PET-OMat-S (machine-learned potential) gives CdYAsSe (R3m, #160) a volume of 32 Å³ per atom.

HSE06 predicts that silver iron tin sulfide (Ag₂FeSnS₄) (Fmm2, #42) has a volume of 23 Å³ per atom. As measured, Ag2FeSnS4 (I-42m) has a volume of 22.57 Å³/atom (diffraction).

PET-MAD-S 1.6 (machine-learned potential) gives intermetallic TaNb₃Pd₈ (C2/m, #12) a volume of 16 Å³ per atom.

r2SCAN+D3(BJ) predicts that La₄AsPCl₄ (C2/m, #12) has a volume of 29 Å³ per atom.

GFN1-xTB (tight binding) gives tin silicide (SnSi₃) (Cm, #8) a volume of 24 Å³ per atom.

optB86b-vdW gives titanium vanadium ruthenium carbide (TiVRuC) (P-3m1, #164) a volume of 12 Å³ per atom.

r2SCAN+SOC gives In3Al (Cmmm) a volume of 24 Å³ per atom.

PBEsol gives strontium tantalum oxide (SrTa₂O₆) (C2/m, #12) a volume of 15 Å³ per atom. In the lab, SrTa2O6 (Pnma) shows a volume of 13.12 Å³/atom (diffraction).

PET-MAD-S 1.6+D3(BJ) (machine-learned potential) predicts that scandium gallium aluminum nitride (ScGaAl₂N₄) (P-42m, #111) has a volume of 12 Å³ per atom.

MACE-MPA-0 (machine-learned potential) gives intermetallic Hf₂Mo (Cmcm, #63) (+2% uniaxial strain along [010]) a volume of 20 Å³ per atom.

r2SCAN+D3(BJ)-ATM gives Ti2Cu3Ga (R-3m) a volume of 14 Å³ per atom.

HSE06 predicts that sodium indium iodide (Na₄InI₅) (Immm, #71) has a volume of 36 Å³ per atom.

r2SCAN+D3(BJ) gives CdPbSeTe (P3m1, #156) (at 4.5 GPa) a volume of 30 Å³ per atom.

r²SCAN predicts that copper mercury gallium telluride (CuHg₂GaTe₄) (Cm, #8) has a volume of 31 Å³ per atom.

TM predicts that Cs₃PS₃ (R3m, #160) (+1.5% uniaxial strain along [1-100]) has a volume of 33 Å³ per atom.

SG4 predicts that scheelite-type ScVO₄ (I4₁/a, #88) (-1.5% biaxial strain in the (001) plane) has a volume of 10 Å³ per atom. Measurements on unstrained ScVO4 (I41/amd) find a volume of 11.79 Å³/atom (296 K, diffraction).

r²SCAN predicts that TiRuPtAl (P4mm) has a volume of 14 Å³ per atom.

HISS predicts that intermetallic Ca₂RhAgGa (Imm2, #44) has a volume of 22 Å³ per atom.

PBEsol0 gives rubidium cadmium zinc antimonide (Rb₂CdZnSb₂) (P-6m2, #187) a volume of 35 Å³ per atom.

TPSS gives Sc2RuNi (Fm-3m) a volume of 16 Å³ per atom.

PBEsol gives magnesium lanthanum tin oxide (MgLa₂SnO₆) (R-3, #148) a volume of 13 Å³ per atom.

mBEEF gives ZrSi₃C₄ (R3m, #160) a volume of 12 Å³ per atom.

LDA gives hafnium sulfide (HfS₂) (R-3m, #166) a volume of 21 Å³ per atom.

r2SCAN+D3(BJ) predicts that potassium zinc fluoride (K₃ZnF₆) (P-1, #2) (+1.5% biaxial strain in the (001) plane) has a volume of 16 Å³ per atom.